Simulation summary

Q: What does r²SCAN+D4 give for cubic LaTi2Al20 (Fd-3m)?
A: The net magnetization is 0.0 μB per atom.

Q: What does r²SCAN give for NaVSi2O6 pyroxene?
A: The volume is 11 Å^3/atom.
Measurements on it find a volume of 10.67 Å³/atom (296 K, diffraction).

Q: What does optB86b-vdW give for rhombohedral sodium metaborate (R-3c)?
A: The volume is 11 Å^3/atom.
Measurements on it find a volume of 11.08 Å³/atom (diffraction).

Task: estimate the revPBE+D3 result for 1T-HfTe2 (P-3m1).
Answer: longitudinal sound speed cl 2.95 km s⁻¹, shear sound velocity 1.83 km s⁻¹ and Debye characteristic temperature 196 K

Task: estimate the r²SCAN+rVV10, corrected for spin-orbit coupling result for NaCl-type tin(II) telluride.
Answer: E_form -0.3 eV/atom
Experimentally, SnTe (Fm-3m) has a formation enthalpy of -14.5 kcal/mol (298 K).

Task: estimate the r²SCAN+D4 result for LiGdF4 (I41/a).
Answer: Gd spin moment 6.87 Bohr magnetons

Q: What does r²SCAN+rVV10 give for Ba3Dy2P4S16 (Pbcn)?
A: The a is 19.095 Å, the cell length b is 10.243 Å and the lattice constant c is 12.597 Å.
Measurements on it find a = 19.112, b = 10.265, c = 12.602 Å (293 K, diffraction, on the paper's own axes).

Task: estimate the MS2 result for B1 lithium hydride.
Answer: transverse optical phonon frequency at the Γ point 631 cm-1
Experimentally, LiH (Fm-3m) has a zone-centre TO phonon of 584 cm⁻¹ (table mostly at 300 K).

Task: estimate the BEEF-vdW result for Co3O4 (Fd-3m).
Answer: C33 280 GPa, C44 92.5 GPa and C66 92.5 GPa

Q: What does rVV10 give for hexagonal sodium peroxide (P-62m)?
A: The E_form is -1.2 eV/atom.
Experimentally, it has a formation enthalpy of -510.9 kJ/mol (298 K).

Q: What does PBEsol give for rock-salt LaTe (Fm-3m)?
A: The volume is 33 Å^3/atom.
In experiments on it, the volume is 32.91 Å³/atom (diffraction).

Task: estimate the rVV10 result for orthorhombic KV4O10 (Cmcm).
Answer: V spin moment 0.20 Bohr magnetons

Q: What does HSE06 give for B2 TmAu?
A: The E_form is -0.9 eV/atom.

Q: What does AM05 give for cubic GdPd3 (Pm-3m) (remark: in its own antiferromagnetic order)?
A: The net magnetization is 0.0 μB per atom.
In the lab, GdPd3 (Pm-3m) shows a saturation moment per atom of 1.75 μB (cubic AuCu3 type, 1.8 K, isothermal magnetisation).

Task: estimate the PBE0 result for sulvanite Cu3NbS4 (P-43m) (on the r2SCAN structure).
Answer: calculated E_gap 3.4 eV

Q: What does vdW-DF3-opt2 give for orthorhombic molybdenum diiodide (Cmce)?
A: The E_form is -0.3 eV/atom.
Measurements on MoI2 (Cmce) find a formation enthalpy of -0.363 eV/atom.

Q: What does vdW-DF-cx give for alpha-aluminum oxide (R-3c)?
A: The volume is 9 Å^3/atom.
As measured, Al2O3 (R-3c) has a volume of 8.48 Å³/atom (diffraction).

Task: estimate the revTPSS result for defect chalcopyrite zinc indium telluride.
Answer: a 6.175 Å and lattice constant c 12.404 Å
When it is measured, a = 6.122, c = 12.24 Å (defect chalcopyrite, 298 K).

Task: estimate the LAK result for monoclinic Na7Co2O6 (C2/c).
Answer: volume 14 Å^3/atom
When it is measured, the volume is 14.47 Å³/atom (diffraction).

Q: What does PBE+D3 give for Ruddlesden-Popper Sr2TiO4 (I4/mmm)?
A: The volume is 14 Å^3/atom.
Experimentally, it has a volume of 13.58 Å³/atom (diffraction).

Task: estimate the BEEF-vdW, with its ensemble's spread result for hexagonal Laves phase TaFe2.
Answer: E_form -0.2 eV/atom
Measurements on it find a formation enthalpy of -0.2 eV/atom.

Task: estimate the PBE0 result for B1 magnesia.
Answer: transverse optical phonon frequency at the Γ point 393 cm-1
In experiments on it, the zone-centre TO phonon is 398 cm⁻¹ (table mostly at 300 K).

Task: estimate the r²SCAN+D4 result for B2 CoAl (Pm-3m).
Answer: a 2.824 Å
Experiment gives it a = 2.86 Å (CsCl type).

Q: What does HSEsol give for chalcopyrite silver aluminium telluride?
A: The a is 6.305 Å and the lattice constant c is 11.998 Å.
As measured, it has a = 6.309, c = 11.85 Å (chalcopyrite, 298 K).

Q: What does AM05 give for α-TiPt?
A: The E_form is -0.9 eV/atom.

Q: What does r²SCANh give for rhombohedral indium(III) hydroxide (R-3)?
A: The calculated direct gap Eg^dir is 4.60 eV.
Experimentally, In(OH)3 (cubic, Im-3) has a band gap of 4.99 eV (powder, UV-vis diffuse reflectance).

Q: What does r²SCAN0 give for orthorhombic GdNi (Cmcm)?
A: The E_form is -0.2 eV/atom.
Measurements on it find a formation enthalpy of -60.6 kJ/mol (powder, direct synthesis calorimetry).

Task: estimate the MS2 result for cubic vanadium (Im-3m).
Answer: a 2.977 Å
Measurements on it find a = 3.03 Å (bcc).

Q: What does GLLB-SC give for triclinic niobium pentaiodide (P-1) (cell and ions relaxed in r2SCAN+rVV10)?
A: The calculated direct gap Eg^dir is 1.37 eV.

Q: What does MS2 give for tetragonal Cr5B3 (I4/mcm)?
A: The Cr spin moment is 0.00 Bohr magnetons.

Q: What does AM05 give for monoclinic TlAsSe2 (P21/c)?
A: The volume is 28 Å^3/atom.
Experimentally, it has a volume of 27.29 Å³/atom (293 K, diffraction).

Task: estimate the LAK result for antiperovskite MgNi3C.
Answer: Ni spin moment 0.39 Bohr magnetons